{"compound": "Cr4GaSe4Te4", "space_group": "F-43m", "system": "at the lattice parameters of Mo4GaTe4Se4", "method": "MS1", "magnetization M [μB per atom]": 0.85}
{"compound": "AsBiLa2", "space_group": "P4/mmm", "system": "at the lattice parameters of Y2AsBi", "method": "r²SCAN", "stiffness matrix element C33 [GPa]": 272.7, "stiffness matrix element C44 [GPa]": 20.46, "νH": 0.318, "vL (polycrystal) [km/s]": 4.558, "shear sound speed (polycrystalline) [km/s]": 2.353, "θD from the mean sound velocity [K]": 257.6}
{"compound": "BiNaZn", "space_group": "P4/nmm", "method": "GGA-PBEsol", "calculated E_gap [eV]": 0.00}
{"compound": "In2Al3As3Sb2", "space_group": "Imm2", "system": "+0.5% biaxial strain in the (001) plane", "method": "PBE0", "calculated E_gap [eV]": 1.68}
{"compound": "CuInSe2", "space_group": "R-3m", "method": "SevenNet-l3i5 (machine-learned potential)", "volume per atom [Å³ per atom]": 20.7, "lab value": "CuInSe2 (I-42d): volume = 24.24 Å³/atom (diffraction)"}
{"compound": "ordered TiW0.5Mo0.5Co4", "space_group": "P3m1", "system": "applied [0001]–[1-100] shear of +3.6%", "method": "SevenNet-0 (machine-learned potential)", "strain energy Es [meV atom⁻¹]": 0.940, "shear stress component [GPa]": 0.713}
{"compound": "La4PTe3", "space_group": "R-3m", "method": "PET-OMat-S (machine-learned potential)", "volume per atom [Å³ per atom]": 32.3}
{"compound": "I5In4Tl", "space_group": "R-3m", "method": "r²SCAN", "bulk modulus K [GPa]": 16}